DFT results

| compound | space group | case | functional | remark | result | measured |
|---|---|---|---|---|---|---|
| alpha-Zn3V2O8 | - | - | HSE12s | - | calculated widest gap near the Fermi level 4.948 eV; calculated gap between filled and empty levels 4.948 eV | band gap 2.96 eV (powder, UV-vis absorption edge with integrating sphere) |
| Ti2ZnN MAX phase | - | boron at the nitrogen position (BN), 1 of 8 replaced | r²SCAN | - | substitution energy 3.22 eV | - |
| Zr5Ge3 | P63/mcm | strontium at the zirconium position (SrZr) (8-fold site), 1 of 20 replaced | GGA-PBEsol | - | density of states within about 0.4 eV of the Fermi level 0.572 states/eV per atom | - |
| CrAl3(0001) | P63/mmc | thickness t = 4.5 Å | PBEsol+SOC | - | density of states within about 0.2 eV of the Fermi level 0.794 states/eV per atom; largest spin moment on one atom 2.147 μB; largest orbital moment on one atom, in size 0.001 μB | - |
| Hf4CuZn3 | P4/mmm | neutral vacant hafnium site (VHf) (14-fold site), pure-element reservoirs, 32-atom supercell | HSE | doubtful: it includes the strain energy of another functional's geometry | defect formation energy 1.87 eV | - |
| Sc4Ir2Pt | R-3m | neutral vacant iridium site (VIr), pure-element reservoirs, 28-atom supercell | r²SCAN | - | defect formation energy 3.10 eV | - |
| YScCu2O4(11-20) | P-3m1 | thickness t = 8.4 Å | r²SCAN | - | calculated smallest direct gap 2.406 eV | - |
| γ-Nb4N3 | I4/mmm | W substituting for Nb (5-fold site), 1 in 20 | HSEsol | - | density of states within about 0.4 eV of the Fermi level 0.305 states/eV per atom | - |
| Li2LaBiSe4 | P2/m | neutral vacant lithium site (VLi) (site 2 of 2), 32-atom supercell | HSE | - | calculated widest gap near the Fermi level 1.873 eV; calculated gap between filled and empty levels 0.000 eV | - |
| BaPt | P63/mmc | Al substituting for Pt, 25% Al | GGA-PBEsol | doubtful | net spin moment of the cell 0.110 μB; largest spin moment on one atom 0.007 μB | - |
| Bi₂CsK₂Rb₃ | P3m1 | neutral K-on-Rb antisite (next to 4 Bi, 1 Cs, 3 K and 3 Rb), 32-atom cell, from the pure elements | LDA | doubtful: it includes the strain energy of another functional's geometry | defect formation energy 0.05 eV | - |
| ZnInGaSnN4 | Pm | - | MACE-MPA-0 (machine-learned potential) | - | shear modulus (Hill average) 59.17 GPa; Young's modulus (Hill average) 153.4 GPa; highest zone-centre vibration of the computed cell 635.0 cm⁻¹; energy of mixing from ZnGa2SnN4 and ZnIn2SnN4 in the Pmm2 structure 3.877 meV/atom; Poisson's ratio (Hill average) 0.297; longitudinal speed of sound in a polycrystal 5.680 km/s | - |
| IrIn2(101) | I4/mcm | thickness t = 6.4 Å | r²SCAN+rVV10 | - | surface energy 1.09 J/m² | - |
| ZrNiSi2(001) | Cmcm | thickness t = 3.8 Å | BEEF-vdW | - | work function 4.77 eV | - |
| FeAs4 | C2/m | selenium at the arsenic position (SeAs) (next to 3 As and 1 Fe), 1 of 24 replaced | HSE | - | calculated widest gap near the Fermi level 0.350 eV; calculated gap between filled and empty levels 0.000 eV | - |
| wurtz-stannite Cu2HgSiSe4 | - | bismuth at the copper position (BiCu), 1 of 8 replaced | r²SCAN | - | substitution energy 2.18 eV | - |
| Sn4SbP2 | R-3m | - | HSE | doubtful: it includes the strain energy of another functional's geometry | energy of formation 0.06 eV per atom | - |
| La3Co3Sb | P63/m | - | r²SCAN | doubtful | energy of formation -0.37 eV per atom | - |
| MnPdNi4 | F-43m | neutral nickel antisite on the palladium site (NiPd), 24-atom supercell | HSEsol | - | net spin moment of the cell 29.51 μB; largest spin moment on one atom 4.204 μB | - |
| ordered GaTe0.5S0.5 | - | freestanding sheet | HSE | - | calculated widest gap near the Fermi level 2.118 eV; calculated gap between filled and empty levels 2.118 eV | - |
| Cs2RuCl6(110) | Fm-3m | thickness t = 7.2 Å | HISS | - | ionization potential 7.76 eV | - |
| Nb4Mo | - | (110)-oriented slab, ~10 Å thick ({310} of the parent cubic lattice), outermost Nb replaced by Ni | r²SCAN | - | work function 4.16 eV | - |
| Hf2SnSe6 | P-31m | - | r²SCAN+D3(BJ) | - | volume 25.9 Å³ per atom | - |
| RuPt4Pd | P4/mmm | - | HSE | - | calculated band gap 0.00 eV | - |